With PET-MAD-S 1.6 (machine-learned potential), we obtain for orthorhombic TaTiZr4N6 (Amm2, #38) ((100) plane strained biaxially by +2%) a volume per atom of 11.7 Å³/atom.
With optPBE-vdW, we obtain for orthorhombic C3Te2 (Cmce, #64) a volume per atom of 27.7 Å³/atom.
Calculations on trigonal Pd2PtCoSi5 (P3m1, #156) (-1.5% [0001] uniaxial strain) with HSE yield a volume per atom of 15.0 Å³/atom.
With r²SCAN, we obtain for orthorhombic ordered IrRh2Al1.5Ga1.5 (Pmmm, #47) (+0.8% [100] uniaxial strain) a volume per atom of 13.5 Å³/atom.
With ωB97X, we obtain for Föppl-structure LiO ((10-10) plane strained biaxially by -3%) a volume per atom of 7.8 Å³/atom. Experimentally, unstrained LiO (P63/mmc) has a volume of 8.37 Å³/atom (diffraction).
With SevenNet-l3i5 (machine-learned potential), we obtain for SnSe2 (Fd-3m) a volume per atom of 28.5 Å³/atom. Experiment gives SnSe2 (P-3m1) a volume of 25.74 Å³/atom (diffraction).
With GGA-PBEsol, we obtain for rhombohedral Mo3NbHf2 (R-3m, #166) ((0001) plane strained biaxially by +2%) a volume per atom of 18.3 Å³/atom.
Calculations on cubic ordered Cs0.5Rb0.5VN2 (F-43m, #216) ((001) plane strained biaxially by -2.4%) with MS-PBEl yield a volume per atom of 18.0 Å³/atom.
Calculations on W2GaC (P63/mmc) with PET-OMAD-S (machine-learned potential) yield a volume per atom of 13.2 Å³/atom.
Calculations on tetragonal Ni2PdLu3 (P4/mmm, #123) with GGA-PBEsol yield a volume per atom of 17.9 Å³/atom.
Calculations on trigonal Sn3SSe3Te2 (P3m1, #156) with r2SCAN+rVV10 yield a volume per atom of 27.8 Å³/atom.
Calculations on SrMg2P2O8 (R3m) with GGA-PBEsol yield a volume per atom of 11.0 Å³/atom.
With GGA-PBEsol, we obtain for trigonal WSi4C5 (P3m1, #156) a volume per atom of 10.8 Å³/atom.
With PET-OMat-S+D3(BJ) (machine-learned potential), we obtain for triclinic C14H4S12 (P-1, #2) ((010) plane strained biaxially by -1.2%) a volume per atom of 15.0 Å³/atom. Measurements on unstrained C14H4S12 (P-1) find a volume of 15.67 Å³/atom (292 K, diffraction).
Calculations on TiTaCo4Ag2 (P-4m2) with MACE-MPA-0 (machine-learned potential) yield a volume per atom of 13.6 Å³/atom.
Calculations on tetragonal RuCr4 (I4/m, #87) ((100) plane strained biaxially by -1%) with MACE-MPA-0 (machine-learned potential) yield a volume per atom of 12.0 Å³/atom.
With GGA-PBEsol, we obtain for cubic HgTe (F-43m, #216) ((110) plane strained biaxially by -3%) a volume per atom of 33.5 Å³/atom. Experimentally, unstrained HgTe (F-43m) has a volume of 34.01 Å³/atom (diffraction).
With rVV10, we obtain for C2HCl5 (P21/c) a volume per atom of 19.9 Å³/atom.
With SevenNet-0 (machine-learned potential), we obtain for orthorhombic Cu4CdCaO6 (Pmm2, #25) a volume per atom of 12.6 Å³/atom.
Calculations on tetragonal Al4NiCoRu2 (P4mm, #99) with HSE yield a volume per atom of 12.4 Å³/atom.
Calculations on orthorhombic WNbTa2Se8 (Pmm2, #25) ((010) plane strained biaxially by +4.5%) with r2SCAN+rVV10 yield a volume per atom of 23.6 Å³/atom.
With r²SCAN, we obtain for RaSr2PdO5 (Immm) a volume per atom of 15.7 Å³/atom.
With GGA-PBEsol, we obtain for rhombohedral Cu2CoBa (R-3m, #166) a volume per atom of 19.9 Å³/atom.
Calculations on CsAuSe2 (P4/mbm) (at 0.5 GPa) with GGA-PBEsol yield a volume per atom of 30.9 Å³/atom.
With PET-OMat-S+D3(BJ) (machine-learned potential), we obtain for C5H5BrClN (Pca21) (at 0.5 GPa) a volume per atom of 12.1 Å³/atom. As measured, C5H5BrClN (Pca21) at ambient pressure has a volume of 12.89 Å³/atom (297 K, diffraction).
Calculations on rhombohedral Sn (R-3m, #166) with HSE yield a volume per atom of 27.1 Å³/atom. Measurements on Sn (I41/amd) find a volume of 27.06 Å³/atom (298 K, diffraction).
Calculations on monoclinic PbCd4S3Te2 (Cm, #8) with r²SCAN yield a volume per atom of 30.6 Å³/atom.
With MACE-MPA-0 (machine-learned potential), we obtain for MgCu2SiTe3S (Pc) a volume per atom of 26.2 Å³/atom.
With GGA-PBEsol, we obtain for orthorhombic PtCoFe2La2B4 (C222, #21) a volume per atom of 13.7 Å³/atom.
With r2SCAN+rVV10, we obtain for Sc2SeTe2 (R3m) a volume per atom of 28.0 Å³/atom.
With r2SCAN+D3(BJ), we obtain for monoclinic C2H8FN4O4P (Cc, #9) (at 1.5 GPa) a volume per atom of 8.5 Å³/atom. When C2H8FN4O4P (Cc) at ambient pressure is measured, the volume is 9.40 Å³/atom (120 K, diffraction).
Calculations on rhombohedral BiSnCa2O6 (R3, #146) with r²SCAN yield a volume per atom of 14.0 Å³/atom.